Calculated properties

When a (11$\bar{2}$0) slab of InBPAs [P3m1] (3.7 Å film) is calculated with PBEsol+D3(BJ) (remark: doubtful: it includes the strain energy of another functional's geometry), the surface energy is 0.61 J/m2.
When a (110) slab of SrCu$_2$Sb$_2$ [P4/nmm] (4.5 Å film) is calculated with WC (remark: doubtful: it includes the strain energy of another functional's geometry), the surface energy is 0.76 J/m2.
When a 2D slab of NaBiAsBr [R3m] (3 layers) is calculated with LDA (remark: doubtful), the work function is 3.75 eV.
When the (010) surface of cotunnite-type CaH2 [Pnma] (3.5 Å film) is calculated with PBE0@PBE, the calculated band gap is 5.32 eV.
We ran PET-MAD-S 1.6 (machine-learned potential) on a (110) slab of B1 ZnO (6.0 Å film) and found that its surface energy is 1.69 J/m2.
We ran PBEsol+D3(BJ) on a (11$\bar{2}$0) slab of GaAlInP$_3$ [P3m1] (4.0 Å film) and found that its ionization potential is 5.68 eV.
We ran HSE06@PBE on the (11-20) surface of wurtzite InP [P63mc] (4.1 Å film) and found that its calculated band gap is 2.70 eV. When InP (P63mc) is measured, the band gap is 1.42 eV (nanostructure, 300 K, photoluminescence).
We ran PBE+D3(BJ) on a neutral S-on-Se antisite (S$_\text{Se}$) (site 1 of 3) in ordered MoS$_{0.5}$Se$_{1.5}$ [P3m1] (24-atom cell, from the pure elements) and found that its formation energy is -0.48 eV.
When a (001) slab of B20 CoSi [P2$_1$3] (8.8 Å film) is calculated with PBE, the work function is 4.52 eV. Measurements on CoSi (P213) find a work function of 4.87 eV (polycrystal).
When ordered Bi$_2$S$_{1.5}$Se$_{1.5}$ [Pm] is calculated with LDA, the electron effective mass is 0.58 m_e.
When a neutral Ga-on-Lu antisite (Ga$_\text{Lu}$) in LuFeGaO$_4$ [R3m] (28-atom cell) is calculated with PBE, the density of states within about 0.4 eV of the Fermi level is 0.383 states/eV per atom, the spin polarisation near the Fermi level is -94.33 %, the net spin moment of the cell is 16.25 μB and the largest spin moment on one atom is 3.594 μB.
When a (010) slab of monoclinic ZrO$_2$ [P2$_1$/c] (7.8 Å film) is calculated with HSE06@PBE, the electron affinity is 1.33 eV. In the lab, ZrO2 (phase not stated) shows an electron affinity of 2.07 eV.
We ran SevenNet-0 (machine-learned potential) on a neutral native Y interstitial (Y$_\text{i}$) in hcp Y [P6$_3$/mmc] (36-atom cell, from the pure elements) and found that its formation energy is 2.96 eV.
We ran r2SCAN on TaMoN2 [P3m1] and found that its density of states within about 0.4 eV of the Fermi level is 0.310 states/eV per atom.
We ran r2SCAN on a neutral C-site vacancy (V$_\text{C}$) in W$_2$C [Pbcn] (24-atom cell, W-rich) (remark: doubtful: it includes the strain energy of another functional's geometry) and found that its formation energy is 0.34 eV.
We ran SCAN on Zn substituting for Li (site 1 of 2) in Li2TaNbO6 [R3] (1 in 8) (remark: doubtful) and found that its net spin moment of the cell is 0.259 μB and its largest spin moment on one atom is 0.066 μB.
When ordered GaP$_{0.25}$As$_{0.5}$Sb$_{0.25}$ [Pmm2] is calculated with PBEsol, the lattice constant a is 4.046 Å, the lattice constant b is 4.047 Å and the lattice constant c is 11.41 Å.
We ran PBEsol on the (100) surface of Ba3LaAs2 [Immm] (7.0 Å film) and found that its density of states within about 0.2 eV of the Fermi level is 0.836 states/eV per atom.
When a (10$\bar{1}$0) slab of Ta$_2$VC$_3$ [P$\bar{3}$m1] (5.4 Å film) is calculated with vdW-DF-C09, the work function is 4.08 eV.
We ran CHGNet 0.3.0 (machine-learned potential) on Au and found that its bulk modulus is 107 GPa. Experiment gives Au (Fm-3m) a bulk modulus of 173.2 GPa (fcc, 293 K).
We ran HSE06 on a 2D slab of Ge$_3$Sb$_6$Se$_2$STe$_9$ and found that its calculated band gap is 0.44 eV.
We ran mBJ on AlTaO$_4$ [Cmmm] and found that its electron effective mass is 1.07 m_e.
We ran LDA on a (311)-oriented slab of Sr (about 8 Å thick, with Cs for the outermost Sr) and found that its density of states within about 0.2 eV of the Fermi level is 1.283 states/eV per atom.
We ran rev-vdW-DF2 on gray As [R-3m] and found that its shear modulus (Hill average) is 34.08 GPa, its Young's modulus (Hill average) is 82.95 GPa, its elastic constant C11 is 135.7 GPa, its elastic constant C12 is 41.15 GPa, its elastic constant C13 is 29.13 GPa and its elastic constant C33 is 43.49 GPa. Experiment gives it a Young's modulus of 39 GPa, a C11 of 123.6 GPa (295 K, quoted from Pace et al.), a C12 of 30.3 GPa (single crystal, ultrasonic pulse echo), a C13 of 62.3 GPa (295 K, quoted from Pace et al.) and a C33 of 59.11 GPa (295 K, quoted from Pace et al.).